formula	space group	case	method	remark	result	measured
MgLa$_2$TiO$_6$	P2$_1$/c	+2% uniaxial strain parallel to [100]	MACE-MPA-0+D3(BJ) (machine-learned potential)	-	atomic volume 12.3 Å³ per atom	unstrained MgLa2TiO6 (P21/c): volume = 12.10 Å³/atom (diffraction)
ordered Mg$_{0.2}$Zn$_{0.8}$O	C2/m	(001) in-plane biaxial strain of -0.5%	r²SCAN	-	cell parameter a 9.928 angstrom; lattice parameter b 2.997 angstrom; c 7.378 angstrom; mass density 6.337 g/cm3; average nearest-neighbor distance 2.114 angstrom; min. Zn–1NN distance 2.120 angstrom	-
Pb$_2$FeNbO$_6$	Pmm2	↑↓↑↓ spin stacking of (100) planes	r²SCAN	doubtful: it includes the strain energy of another functional's geometry	E − E$_{FM}$ (reference started ferromagnetic) -419.6 meV per Fe atom	-
CdZnGeO4	Imma	-	PBEsol	-	atomic volume 11.6 Å³ per atom	-